DFT results

* beta-cristobalite SiO2 in I-42d, no. 122, (100) in-plane biaxial strain of +2.4%: PET-MAD-S 1.6 (machine-learned potential) volume 15.7 Å³ per atom; vs measured: unstrained SiO2 (P3121): volume = 12.62 Å³/atom (diffraction)
* SrVS3 in Pm-3m, no. 221, using the SrSiS3 cell parameters: SCAN computed band gap 0.00 eV
* Cu9ZnGa2 in P4/mmm, no. 123: mTASK density of states within about 0.4 eV of the Fermi level 0.233 states/eV per atom
* TaSe2 in R-3m, no. 166, +2.4% strain along [1-100], no Poisson relaxation: r²SCAN+D3(BJ) mean distance to the nearest neighbour 2.596 Å, shortest distance from Ta to its first shell of neighbours 2.596 Å, longest distance from Ta to its first shell of neighbours 2.606 Å
* AlB3As4 in R3m, +3% uniaxial strain along [1-100]: DFT-HSE06 lattice constant a 3.587 Å, lattice constant c 35.14 Å, density 4.650 g/cm³, mean distance to the nearest neighbour 2.110 Å, shortest distance from As to its first shell of neighbours 2.068 Å, longest distance from As to its first shell of neighbours 2.319 Å
* Mg2Au2Ga in P4/mbm, no. 127: PET-MAD-S 1.6 (machine-learned potential) lowest optical phonon at the zone centre (negative if imaginary) -34.98 cm⁻¹
* CmSe2 in Fm-3m: PBEsol+U density of states within about 0.2 eV of the Fermi level 0.806 states/eV per atom, mean Fermi velocity 4.607 10⁵ m/s, spin polarisation near the Fermi level -13.06 %, largest spin moment on one atom 6.820 μB
* K2HgF6 in Fm-3m, no. 225: DFT (LDA) formation energy -1.93 eV per atom
* Ba2VO3H in Immm, no. 71: PET-OMat-S (machine-learned potential) shear modulus (Hill average) 49.06 GPa, Young's modulus (Hill average) 124.7 GPa, Poisson's ratio (Hill average) 0.271, longitudinal speed of sound in a polycrystal 5.246 km/s, transverse speed of sound in a polycrystal 2.941 km/s, elastic Debye temperature 389.4 K
* CuAuAl2Se4 in I-4, no. 82, 2 GPa: HSEsol computed band gap 1.79 eV
* Ta3NbMo2 in I4/mmm: DFT (LDA) density of states within about 0.4 eV of the Fermi level 0.996 states/eV per atom
* Sr2CaCoS6 in P2_1/c, no. 14, using the Sr2CaIrS6 cell parameters: PET-OMat-S (machine-learned potential) bulk modulus 44 GPa
* LaMnSiN in P4/nmm, no. 129: PET-OMat-S (machine-learned potential) shear modulus (Hill average) 66.51 GPa, Young's modulus (Hill average) 171.3 GPa, elastic constant C11 191.4 GPa, elastic constant C12 110.5 GPa, elastic constant C13 88.95 GPa, elastic constant C33 255.3 GPa
* BaCa2Cd in Cmcm, no. 63: r²SCAN-L density of states within about 0.2 eV of the Fermi level 1.199 states/eV per atom
* Ba2CdPb7 in P-4m2: DFT-PBEsol density of states within about 0.2 eV of the Fermi level 0.512 states/eV per atom
* Nb3Si2 in P4/mbm, no. 127: SCAN (remark: doubtful: the average over energy may be far from the value at the Fermi level itself, and can even change the other way) density of states within about 0.2 eV of the Fermi level 0.623 states/eV per atom